DFT results

| crystal | symmetry | system | functional | remark | result | observed |
|---|---|---|---|---|---|---|
| ordered NbMoS2.5Se1.5 | P3m1 | +1.6% isotropic strain within the (0001) plane | r2SCAN+D3(BJ) | doubtful | density of electronic states g(E) within roughly 0.4 eV on either side of the Fermi level 0.365 states/eV per atom | - |
| VMoO5 (vanadyl molybdate) | - | freestanding sheet, uniaxial ΔL/L_0 = +2% along the in-plane direction orthogonal to a shortest lattice vector | r2SCAN | - | E_strained − E_unstrained 0.166 meV atom⁻¹; uniaxial stress (tension positive) -0.132 N/m | - |
| MgSi3 | P-6m2 | - | PBE | - | heat of formation 0.38 eV atom⁻¹ | - |
| Ag2BaO2 | I4_1/amd | in the SrAg2O2 lattice | MACE-MPA-0 (machine-learned potential) | - | frequency of the lowest Γ-point optical mode (negative values denote imaginary frequencies) -25.51 cm⁻¹ | - |
| Bi2CaPb | P4/mmm | in the LaBi2Pb lattice | PET-OMat-S (machine-learned potential) | - | C44 14.14 GPa; ν_VRH 0.390; polycrystalline P-wave velocity 2.367 km/s; v_t (polycrystal) 1.006 km/s; θ_D^el 107.3 K | - |
| Mg6ZnO7 | R-3m | - | PBE | - | effective mass of electrons 0.42 m_e | - |
| OZr3 | R-3c | - | PBEsol | - | volume per atom 17.4 Å³/atom | volume = 17.83 Å³/atom (diffraction) |
| Ge4HfNi6Si2 | P6/mmm | - | PBE | - | cell parameter a 5.048 Å; unit cell dimension c 7.722 Å | - |
| CdZnSe2 | P3m1 | -0.5% biaxial strain in the (0001) plane | mBJ | - | calculated band-gap energy 2.16 eV | unstrained CdZnSe2 (alloy, F-43m): band gap = 2.1 eV (experimental value quoted from Adachi's 2009 compilation) |
| Co2NiAg | R3m | - | EAM (force field) | - | C44 38.88 GPa; ν_VRH 0.352; polycrystalline P-wave velocity 4.697 km/s; v_t (polycrystal) 2.244 km/s; θ_D^el 320.6 K | - |
| SrO2 (strontium peroxide) | I4/mmm | - | r2SCAN | - | volume per atom 14.0 Å³/atom | volume = 13.76 Å³/atom (diffraction) |
| AsBrCoZn | R3m | -1.2% isotropic strain within the (0001) plane | PBEsol | - | density of electronic states g(E) within roughly 0.2 eV on either side of the Fermi level 0.330 states/eV per atom; mean Fermi speed 3.472 10⁵ m/s; E_strained − E_unstrained 1.689 meV atom⁻¹; mean in-plane normal stress in the tension-positive convention -1.109 GPa | - |
| L12 Ga3Lu | - | - | PBEsol | - | density 8.962 g cm⁻³; avg. NN distance r_NN 2.930 Å; cell parameter a 4.144 Å; mean distance between the gallium site and the 12 closest atoms 2.930 Å | a = 4.169 Å (diffraction) |
| Ca2BiTaO6 | P4/mmm | - | LDA | doubtful: it includes the strain energy of another functional's geometry | heat of formation -2.46 eV atom⁻¹ | - |
| RbC8 | P6/mmm | +1.5% biaxial strain in the (0001) plane | CHGNet 0.3.0 (machine-learned potential) | doubtful: it relaxed to a cell whose proportions differ from the given one's by over 8% | E_strained − E_unstrained 8.812 meV atom⁻¹; mean in-plane normal stress in the tension-positive convention 7.031 GPa | - |
| MgCdZn2O4 | Amm2 | +0.75% uniaxial strain along [010] | PBE | - | volume per atom 14.1 Å³/atom | - |
| Bi2GeS7Sb2 | P-3m1 | - | HSE06@PBE | - | calculated band-gap energy 0.86 eV | - |
| NbO5Ta | Pm | - | PET-OMat-S (machine-learned potential) | - | volume per atom 14.3 Å³/atom | - |
| PdPtW6 | P4/mmm | - | EAM (force field) | - | volume per atom 17.4 Å³/atom | - |
| Cl4MgSr | P4/mmm | - | PBE | - | heat of formation -2.02 eV atom⁻¹ | - |
| Be2MgP2 | P-3m1 | -2.4% uniaxial deformation along [11-20] | PBE | - | E_strained − E_unstrained 5.082 meV atom⁻¹; uniaxial normal stress (compression negative) -4.634 GPa | - |
| Sr2TiZrO6 | P4/mcc | - | r2SCAN | doubtful: it includes the strain energy of another functional's geometry | heat of formation -3.50 eV atom⁻¹ | - |
| Co3Fe | P-6m2 | - | MACE-MPA-0 (machine-learned potential) | - | volume per atom 11.3 Å³/atom | - |
| LaYO3 (lanthanum yttrium oxide) | P-3m1 | +0.5% isotropic strain within the (10-10) plane | MACE-MPA-0 (machine-learned potential) | without LO-TO splitting | highest Γ-point phonon frequency 553 cm⁻¹ | - |